wurtzite BeO, -1.5% uniaxial strain along [0001]
functional: GGA-PBEsol
strain-induced change in total energy: 2.298 meV per atom
uniaxial stress σ (positive in tension): -6.762 GPa

Ga2PAs (P3m1, #156)
functional: HSE
calculated direct band gap: 1.371 eV
measured: GaP0.5As0.5 (alloy, F-43m): smallest direct gap = 2.04 eV (polycrystal, 1e+17 carriers per cm³, 300 K, electroreflectance)

Co7Si4 (P-6m2, #187)
functional: PW91
total magnetic moment per atom: 0.21 μB/atom

WMoSe4, sheet, +2.25% uniaxial strain along a shortest lattice vector, other dimensions held
functional: GGA-PBEsol
E_vac − E_CBM: 3.82 eV

ScPtAgGa (F-43m, #216)
functional: GGA-PBEsol
cell volume per atom: 16.2 A^3/atom

WSi2 (P4/mmm, #123), on the lattice of FeSi2
functional: PET-OMat-S (machine-learned potential)
remark: without LO-TO splitting
highest-frequency Γ mode without LO–TO splitting: 717 1/cm
measured: WSi2 (I4/mmm): highest zone-centre phonon = 450 cm⁻¹ (film, Raman scattering)

InAlO3 (R3c, #161)
functional: PW91
ΔH_f: -2.27 eV atom⁻¹

GaAlAs2 (Ima2, #46)
functional: GGA-PBEsol
mass density: 4.450 g cm⁻³
average nearest-neighbor distance ⟨d_NN⟩: 2.460 angstrom
lattice parameter a: 8.043 angstrom
lattice constant b: 8.042 angstrom
lattice parameter c: 11.38 angstrom

Zr2TiGeO8 (Cm, #8), +2% biaxial strain in the (100) plane
functional: DFT-LDA
average electron effective mass: 1.40 m₀

HfZr2TiO8 (Pmm2, #25), at 3 GPa
functional: DFT-LDA
calculated electronic band gap: 1.78 eV

Ge2Sc2STe4 (Cm, #8)
functional: SevenNet-l3i5 (machine-learned potential)
cell volume per atom: 28.3 A^3/atom

Ruddlesden–Popper Li2SrTa2O7 (I4/mmm, #139), +2.4% biaxial strain in the (001) plane
functional: r²SCAN
cell volume per atom: 12.0 A^3/atom
measured: unstrained Li2SrTa2O7 (I4/mmm): volume = 11.83 Å³/atom (diffraction)

WMo3O12 (Pm, #6)
functional: HSEsol
calculated direct band gap: 3.511 eV

MgCd4Se2Te3 (I-4m2, #119)
functional: GGA-PBEsol
ΔH_f: -0.56 eV atom⁻¹

TaSbSe5 (I4mm, #107)
functional: GGA-PBEsol
mass density: 3.712 g cm⁻³
average nearest-neighbor distance ⟨d_NN⟩: 2.487 angstrom
lattice parameter a: 6.497 angstrom
lattice parameter c: 14.79 angstrom
avg. NN distance at the Sb site (5 neighbors): 2.783 angstrom

Sr3CoC7 (Cmcm, #63)
functional: GGA-PBE
total magnetic moment per atom: 0.12 μB/atom